DFT results

WC predicts that WMnAl (I4mm) has a theoretical band gap of 0.00 eV.

rVV10 gives ZrTiSe2Te2 (P3m1) (remark: without LO-TO splitting) a highest zone-center phonon frequency of 265 cm-1.

r²SCAN+D3(BJ) predicts that monoclinic TaHf3S6TeSe (Cm) has a volume of 23.1 Å³/atom.

DSH predicts that hexagonal LuNaO2 (P6_3/mmc) has a theoretical smallest direct gap of 7.095 eV.

BEEF-vdW gives orthorhombic Ga2Sc (Cmcm) a density of states within about 0.2 eV of the Fermi level of 0.574 states/eV per atom.

DFT-r2SCAN gives NiPdZn2As2 (P-4m2) a formation energy of -0.29 eV/atom.

WC gives NiAs-type TiS a density of states within about 0.4 eV of the Fermi level of 0.630 states/eV per atom.

vdW-DF-cx gives tetragonal CuRh2Zr (P4/mmm) a volume of 14.6 Å³/atom.

DFT-PBEsol predicts that rhombohedral HfCaO3 (R-3) has a bulk modulus of 141 GPa.

PET-OMat-S (machine-learned potential) gives tetragonal Ga2Pd3 (I4/mmm) a bulk modulus of 135 GPa.

LDA+U predicts that monoclinic ZnMnSr2O2Se2 (Cm) (in the unit cell of Sr2MnZnO2S2) has a net magnetic moment of 0.00 μB/atom.

DFT-r2SCAN predicts that monoclinic MgCd2SeTe2 (Cm) has a mean distance from the Mg site to its 4 nearest neighbours of 2.735 Å.

DFT-HSE06 predicts that trigonal CdMgSTe (P3m1) (+1% strain applied along the [0001] axis) has a volume of 29.2 Å³/atom.

BEEF-vdW predicts that SrAuAs (P-6m2) (on the lattice of SrAuP) has a density of states within about 0.2 eV of the Fermi level of 0.178 states/eV per atom.

SCAN+rVV10 predicts that HgBe3S2Se2 (Pmm2) (-0.8% biaxial strain in the (001) plane) has a volume of 17.9 Å³/atom.

DD-RSH-CAM gives monoclinic SnCa2F8 (C2/m) (strained +0.75% in shear between [010] and [001]) a theoretical smallest direct gap of 11.41 eV.

DFT (LDA) gives Cs3Li2I5 (Imm2) (remark: doubtful: it includes the strain energy of another functional's geometry) a formation energy of -1.68 eV/atom.

PET-MAD-S 1.6+D3(BJ) (machine-learned potential) predicts that rhombohedral Se (R-3) (under 6 GPa pressure) has a volume of 22.1 Å³/atom. As measured, Se (R-3) at ambient pressure has a volume of 27.51 Å³/atom (diffraction).

BLYP gives orthorhombic AlInO3 (Pmn2_1) a volume of 17.3 Å³/atom.

BEEF-vdW gives cubic AlZnTi6 (Pm-3) a formation energy of -0.17 eV/atom.

DFT-PBEsol gives orthorhombic Hf3NbC4 (Pmmm) an elastic Debye temperature of 597.5 K.

DFT-PBEsol gives rhombohedral Ge3Sn6C (R3m) a lowest optical phonon at the zone centre (negative if imaginary) of 26.00 cm⁻¹.

DFT-r2SCAN gives tetragonal AlZn3Cu4 (I4/mmm) a formation energy of -0.15 eV/atom.

DFT-HSE06 predicts that orthorhombic BiSbIn2O6 (Pmn2_1) has a mean electron effective mass of 0.65 m_e.